First-principles data

CdI2, atomically thin sheet | SCAN | calculated energy gap: 2.9 eV
Li3Ag3PAs in P3m1, -0.5% uniaxial strain along [0001] | PBEsol | density of states within about 0.2 eV of the Fermi energy: 0.049 states/eV per atom | ΔE vs. the undeformed cell: 0.146 meV/atom | tension-positive uniaxial stress: -0.567 GPa
LaLuTa2O8 in C2 | PBEsol | minimum first-shell distance around O: 1.865 angstrom | maximum distance from O to its first-shell neighbors: 1.961 angstrom
Mo2Pt3Pd in Pmm2 | PBEsol | mean atomic volume: 15 Å³/atom
graphite (C) in P63/mmc | rVV10 (remark: doubtful) | minimum optical phonon frequency ω_min at the Γ point (imaginary modes negative): 34.68 cm^-1
MoIr2Si6 in P-3m1, at a pressure of 5 GPa | LDA (VWN) | density of states within about 0.2 eV of the Fermi energy: 0.344 states/eV per atom
Sc2InGaO6 in R3 | PBEsol | hole eff. mass (directional harmonic avg.): 1.965 m₀
Bi2SeTe2, atomically thin sheet, uniaxially strained in-plane by -1%, normal to a shortest lattice vector | PBEsol (remark: doubtful: the k-points may have missed a band edge, or a crossing of bands) | calculated energy gap: 1.0 eV
stannite Cu2CdGeSe4, (110) plane strained biaxially by -0.75% | r2SCAN | mean atomic volume: 23 Å³/atom
MnFe7 in Cmmm, +1% biaxial strain in the (010) plane | RPBE | density of states within about 0.2 eV of the Fermi energy: 0.971 states/eV per atom | near-EF spin polarization: 45.53 % | maximum local spin moment: 2.267 μB
InN | PBEsol | mean atomic volume: 15 Å³/atom; vs experimental value: volume 15.39 Å³/atom (diffraction)
K2PdF6 in Fm-3m | PBEsol | static dielectric constant κ: 7
ordered In0.5Sc0.5N in P-4m2 | PBE | ΔHf: -0.9 eV atom⁻¹
MgScGaO4 in Imma | PBEsol | electron effective mass m*: 0.34 m₀
MgZn3O4 in P3m1 | PBE | mean atomic volume: 12 Å³/atom
Sn5SiGe6 in P31m, [1-100]–[11-20] shear strain: +1.5% | HSE06 (remark: doubtful: the step to a band edge, which was taken from another method's bands, may not hold here) | calculated energy gap: 0.0 eV